DFT results

crystal	symmetry	system	functional	remark	result	experiment
rock-salt BaO	Fm-3m	(110) surface, 11.9 Å film	PBEsol	-	electron affinity 1.1 eV	BaO (Fm-3m): electron affinity = 0.57 eV (powder, quoted from Tsou and Hensley)
HfVSi4	Amm2	(010) face, slab thickness = 5.4 Å	PBE	-	density of states within about 0.2 eV of the Fermi level 0.738 states/eV per atom	-
A-Gd2O3	-	(0001) face, slab thickness = 17.5 Å	HSE06+D3(BJ)	-	largest spin moment on one atom 6.847 μB	-
Sn2S3Te	Imm2	(110) face, slab thickness = 10.9 Å	revPBE+D3(BJ)	-	electron affinity 5.2 eV	-
InAl2Sb2As	P3m1	neutral antimony vacancy (next to 3 Al and 1 In), calculated in a cell of 24 atoms	PBEsol	doubtful: the moment doesn't fit the electron count, so bands are partly filled on this k-mesh	net spin moment of the cell 0.670 μB; largest spin moment on one atom 0.046 μB	-
MnP-type WP	Pnma	-	PET-OMAD-S (machine-learned potential)	-	volume 14 Å³/atom	volume = 14.39 Å³/atom (diffraction)
β-Ge3N4	P63/m	(0001) surface, 4.7 Å film	PBE	-	electron affinity 5.7 eV	-
In3P2As	P-3m1	neutral P vacancy, 24-atom cell	LAK	doubtful	density of states within about 0.4 eV of the Fermi level 0.265 states/eV per atom	-